- (001)-oriented NiKS2 surface in C2/c, no. 15, 10.2 Å thick film: GGA-PBEsol density of states within about 0.2 eV of the Fermi energy 0.795 states/eV per atom
- ordered W0.75Mo0.25Si2 in Cmmm, no. 65: r²SCAN a-axis lattice constant 4.541 Å, b 7.807 Å, c-axis length 9.084 Å
- Sn2PbO3 in P21/m, no. 11, gold-for-tin substitution (site 2 of 2), 1 in every 8 substituted: DFT-LDA (remark: doubtful: it includes the strain energy of another functional's geometry) substitutional energy 3.22 eV
- Ni3Fe in I4/mmm, (100) surface, 3.5 Å film: GGA-PBE γ_surf 2.25 J/m2
- RuAl, (110) film, about 8 Å thick: GGA-PBE work function 4.68 eV
- ordered Cs2Sn0.5Ge0.5Cl6 in R-3m, no. 166: r2SCAN+D3(BJ)-ATM theoretical bandgap 2.79 eV
- strontium titanium oxide in Cm, no. 8, vanadium-for-titanium substitution, 25% V-doped, under +0.75% (11-20) epitaxial strain: HSE03 (remark: doubtful) theoretical largest gap near EF 2.207 eV; vs measured: undoped SrTiO3 (perovskite, Pm-3m): band gap 3.25 eV (ellipsometry)
- LiGeTaO5 in C2/c, no. 15, indium-for-germanium substitution, 1 in every 4 substituted: GGA-PBEsol substitutional energy 3.29 eV